PBE+U run on orthorhombic Ba2MnF6 in #64 finished: E_f = -3.8 eV/atom
PBE run on ZnCuOS in Pmmm finished: E_f = -0.3 eV/atom
RPBE run on delafossite copper scandium oxide in #166 (remark: doubtful: it includes the strain energy of another functional's geometry) finished: E_f = -2.2 eV/atom
PBEsol run on HfZr2TiO8 in Pmm2 finished: E_f = -3.3 eV/atom
PBE+D3 run on monoclinic HgBiO2 in #12 (remark: doubtful: it includes the strain energy of another functional's geometry) finished: E_f = -0.8 eV/atom
r²SCAN run on BaPbV2O6 in P-6m2 (remark: doubtful: it includes the strain energy of another functional's geometry) finished: E_f = -2.4 eV/atom
PBEsol run on ThP2 in P4/nmm finished: E_f = -1.1 eV/atom
PBE run on Ba2FeNiO6 in P4/mmm finished: E_f = -1.7 eV/atom
rSCAN run on monoclinic AuCuSi4Sn4 in #5 (remark: doubtful: it includes the strain energy of another functional's geometry) finished: E_f = 0.2 eV/atom
PET-OMat-S (machine-learned potential) run on GeSe in P63mc (remark: doubtful: it includes the strain energy of another functional's geometry) finished: E_f = -0.1 eV/atom; vs expt.: GeSe (Pnma): formation enthalpy = -50.3 kJ/mol (298.15 K, fluorine combustion calorimetry)
r²SCAN run on cubic BaCaFeNbO6 in #216 (remark: doubtful: it includes the strain energy of another functional's geometry) finished: E_f = -2.8 eV/atom
PBE run on rhombohedral LaSbIn2O6 in #155 (remark: doubtful: it includes the strain energy of another functional's geometry) finished: E_f = -1.8 eV/atom
PET-OMat-S (machine-learned potential) run on trigonal HfMo2CN2 in #156 finished: E_f = -0.6 eV/atom
PBEsol run on monoclinic Pd2Au3In2Sn3 in #10 finished: E_f = -0.2 eV/atom
PBEsol run on orthorhombic HfTi3Se5O3 in #25 finished: E_f = -1.7 eV/atom
PBE run on rutile WO2 in P42/mnm finished: E_f = -1.9 eV/atom; vs expt.: WO2 (P21/c): formation enthalpy = -589.9 kJ/mol